Simulation summary

According to DFT (PBEsol), tetragonal Br2 P1 Sb1 Sr4 (I-4m2) (at 1 GPa) (remark: doubtful) has a mean electronic dielectric constant ε<sub>∞</sub> of 6.972 and an orientationally averaged refractive index in the long-wavelength limit of 2.640.
At the DFT (PBEsol) level, rhombohedral ordered ZnSe<sub>0.25</sub>Te<sub>0.75</sub> (R3m) (remark: doubtful) shows a mean electronic dielectric constant ε<sub>∞</sub> of 8.891, a Tr(κ<sub>L</sub>)/3 at 300 K of 10.09 W/(m K), a lattice thermal conductivity perpendicular to the c axis at 300 K of 10.31 W/(m K), a κ<sub>ph</sub> ∥ c at 300 K of 9.658 W/(m K), a directionally averaged lattice thermal conductivity at 300 K without isotope scattering of 10.45 W/(m K) and an orientationally averaged refractive index in the long-wavelength limit of 2.982.
According to r2SCAN meta-GGA, orthorhombic As1 Ga1 Mg1 O1 (Pca2<sub>1</sub>) has a mean electronic dielectric constant ε<sub>∞</sub> of 7.298 and an orientationally averaged refractive index in the long-wavelength limit of 2.701.
At the DFT (PBEsol) level, monoclinic Ge1 O6 Se2 (P2<sub>1</sub>/c) shows a mean electronic dielectric constant ε<sub>∞</sub> of 3.669 and an orientationally averaged refractive index in the long-wavelength limit of 1.915.
At the DFT-LDA level, wurtzite beryllium oxide (-1% axial strain in the [1-100] direction) shows a mean electronic dielectric constant ε<sub>∞</sub> of 3.115 and an orientationally averaged refractive index in the long-wavelength limit of 1.765. In experiments on unstrained BeO (P63mc), the electronic permittivity is 2.9 (from n squared). In experiments on unstrained BeO (bromellite, P63mc), the refractive index is 1.725.
According to r2SCAN+D3(BJ), tetragonal Br5 Cl1 Cs2 In1 Na1 (I4mm) has a mean electronic dielectric constant ε<sub>∞</sub> of 3.090 and an orientationally averaged refractive index in the long-wavelength limit of 1.758.
According to DFT (PBEsol), chalcopyrite-type zinc germanium phosphide ((001) plane strained biaxially by -1.5%, remaining dimensions unchanged) (remark: doubtful) has a mean electronic dielectric constant ε<sub>∞</sub> of 12.09 and an orientationally averaged refractive index in the long-wavelength limit of 3.476. When unstrained ZnGeP2 (I-42d) is measured, the refractive index is 3.14 (at 2300 nm). When unstrained ZnGeP2 (chalcopyrite, I-42d) is measured, the electronic permittivity is 10.07.
According to DFT-LDA, cubic ordered Cd<sub>2</sub>Si<sub>0.5</sub>Ge<sub>0.5</sub>O<sub>4</sub> (F-43m) (remark: doubtful) has a mean electronic dielectric constant ε<sub>∞</sub> of 4.714 and an orientationally averaged refractive index in the long-wavelength limit of 2.171.
At the HLE16 level, LiCu2VSe3S (Cm) (remark: doubtful) shows a mean electronic dielectric constant ε<sub>∞</sub> of 4.700 and an orientationally averaged refractive index in the long-wavelength limit of 2.168.
According to r2SCAN meta-GGA, Na2Pt2P2SO7 (Cm) has a mean electronic dielectric constant ε<sub>∞</sub> of 3.368 and an orientationally averaged refractive index in the long-wavelength limit of 1.835.
At the DFT (PBEsol) level, rhombohedral Ba2 Cl1 P1 (R-3m) (remark: doubtful) shows a mean electronic dielectric constant ε<sub>∞</sub> of 5.905 and an orientationally averaged refractive index in the long-wavelength limit of 2.430.
At the DFT (PBEsol) level, monoclinic Cs1 I4 In2 Tl1 (P2/m) (-0.5% axial strain in the [010] direction) shows a mean electronic dielectric constant ε<sub>∞</sub> of 5.620 and an orientationally averaged refractive index in the long-wavelength limit of 2.371.
According to r2SCAN meta-GGA, tetragonal Au2 Be1 S4 Si1 (I-4) has a mean electronic dielectric constant ε<sub>∞</sub> of 7.594 and an orientationally averaged refractive index in the long-wavelength limit of 2.756.
According to DFT (PBEsol), ZnSiPSb (Cc) (-0.75% biaxial strain in the (001) plane) (remark: doubtful) has a mean electronic dielectric constant ε<sub>∞</sub> of 14.34 and an orientationally averaged refractive index in the long-wavelength limit of 3.787.
According to r2SCAN meta-GGA, triclinic Ag1 Cl4 Cs2 I2 Li3 (P1) has a mean electronic dielectric constant ε<sub>∞</sub> of 2.737 and an orientationally averaged refractive index in the long-wavelength limit of 1.655.
At the DFT (PBEsol) level, trigonal Ca1 Mg2 P2 (P-3m1) shows a mean electronic dielectric constant ε<sub>∞</sub> of 8.172, a Tr(κ<sub>L</sub>)/3 at 300 K of 7.566 W/(m K), a lattice thermal conductivity perpendicular to the c axis at 300 K of 7.641 W/(m K), a κ<sub>ph</sub> ∥ c at 300 K of 7.415 W/(m K), a directionally averaged lattice thermal conductivity at 300 K without isotope scattering of 7.752 W/(m K) and an orientationally averaged refractive index in the long-wavelength limit of 2.859.
At the EV93 level, phenacite-type germanium nitride (shear strain of +3.6% between the [1-100] and [11-20] directions) shows a mean electronic dielectric constant ε<sub>∞</sub> of 4.802 and an orientationally averaged refractive index in the long-wavelength limit of 2.191. In the lab, unstrained Ge3N4 (Fd-3m) shows a refractive index of 2.4 (Brillouin scattering combined with laser ultrasonics).
At the DFT (PBEsol) level, monoclinic Cu3 Ga2 La1 O6 (C2/m) (remark: doubtful: it relaxed to a cell whose proportions differ from the given one's by over 8%) shows a mean electronic dielectric constant ε<sub>∞</sub> of 5.888 and an orientationally averaged refractive index in the long-wavelength limit of 2.426.
At the DFT (PBEsol) level, orthorhombic Cu<sub>3</sub>PS<sub>4</sub> (copper thiophosphate) (Pmn2<sub>1</sub>) ((010) in-plane biaxial strain of -0.5%) (remark: doubtful) shows a mean electronic dielectric constant ε<sub>∞</sub> of 10.23 and an orientationally averaged refractive index in the long-wavelength limit of 3.198.
According to DFT (PBEsol), rhombohedral ordered Mg<sub>0.5</sub>Cd<sub>1.5</sub>GeO<sub>4</sub> (R-3m) (remark: doubtful) has a mean electronic dielectric constant ε<sub>∞</sub> of 4.731, a Tr(κ<sub>L</sub>)/3 at 300 K of 6.963 W/(m K), a lattice thermal conductivity perpendicular to the c axis at 300 K of 6.271 W/(m K), a κ<sub>ph</sub> ∥ c at 300 K of 8.348 W/(m K), a directionally averaged lattice thermal conductivity at 300 K without isotope scattering of 7.086 W/(m K) and an orientationally averaged refractive index in the long-wavelength limit of 2.175.
At the DFT (PBEsol) level, Hf3TiRh4Sb4 (P-43m) (remark: doubtful) shows a mean electronic dielectric constant ε<sub>∞</sub> of 16.65 and an orientationally averaged refractive index in the long-wavelength limit of 4.081.
At the DFT (PBEsol) level, In2GaAl2N5 (I-4m2) (remark: doubtful) shows a mean electronic dielectric constant ε<sub>∞</sub> of 6.469, a Tr(κ<sub>L</sub>)/3 at 300 K of 69.84 W/(m K), a lattice thermal conductivity perpendicular to the c axis at 300 K of 86.68 W/(m K), a directionally averaged lattice thermal conductivity at 300 K without isotope scattering of 72.01 W/(m K) and an orientationally averaged refractive index in the long-wavelength limit of 2.543.
According to r2SCAN+D3(BJ)-ATM, monoclinic Ca2 O8 Sn3 (C2/m) has a mean electronic dielectric constant ε<sub>∞</sub> of 3.442 and an orientationally averaged refractive index in the long-wavelength limit of 1.855.
According to DFT (PBEsol), triclinic Bi1 Br5 Cd1 Cl1 In1 (P1) has a mean electronic dielectric constant ε<sub>∞</sub> of 4.827 and an orientationally averaged refractive index in the long-wavelength limit of 2.197.
At the DFT (PBEsol) level, K2ThSnSeS3 (Pm) shows a mean electronic dielectric constant ε<sub>∞</sub> of 6.234 and an orientationally averaged refractive index in the long-wavelength limit of 2.497.
At the r2SCAN meta-GGA level, Sr3Sc2Au2O5Se2 (I4/mmm) (remark: doubtful) shows a mean electronic dielectric constant ε<sub>∞</sub> of 6.261 and an orientationally averaged refractive index in the long-wavelength limit of 2.502.
According to AK13, tetragonal ordered MgSn<sub>0.5</sub>Si<sub>0.5</sub>P<sub>2</sub> (I-4) has a mean electronic dielectric constant ε<sub>∞</sub> of 6.636 and an orientationally averaged refractive index in the long-wavelength limit of 2.576.
At the DFT (PBEsol) level, monoclinic Be1 Cd4 S6 Zn1 (Cm) shows a mean electronic dielectric constant ε<sub>∞</sub> of 6.101 and an orientationally averaged refractive index in the long-wavelength limit of 2.470.
According to DFT (PBEsol), monoclinic Ca1 Na2 S1 Sn1 Te3 (Cm) ((100) in-plane biaxial strain of +2%) (remark: doubtful) has a mean electronic dielectric constant ε<sub>∞</sub> of 5.161 and an orientationally averaged refractive index in the long-wavelength limit of 2.272.
According to DFT (PBEsol), rhombohedral O3 Sb1 Y1 (R3m) has a mean electronic dielectric constant ε<sub>∞</sub> of 4.039, an orientationally averaged refractive index in the long-wavelength limit of 2.010 and an optical birefringence (extraordinary minus ordinary) of -0.076.
According to DFT (PBEsol), rhombohedral ordered In<sub>0.5</sub>Ga<sub>0.5</sub>N (R-3m) ((10-10) in-plane biaxial strain of +1.6%) (remark: doubtful) has a mean electronic dielectric constant ε<sub>∞</sub> of 10.12 and an orientationally averaged refractive index in the long-wavelength limit of 3.180.
At the r2SCAN meta-GGA level, ZnZrF6 (R-3) (-0.8% uniaxial strain along [0001]) shows a mean electronic dielectric constant ε<sub>∞</sub> of 2.118, an orientationally averaged refractive index in the long-wavelength limit of 1.455 and an optical birefringence (extraordinary minus ordinary) of 0.000.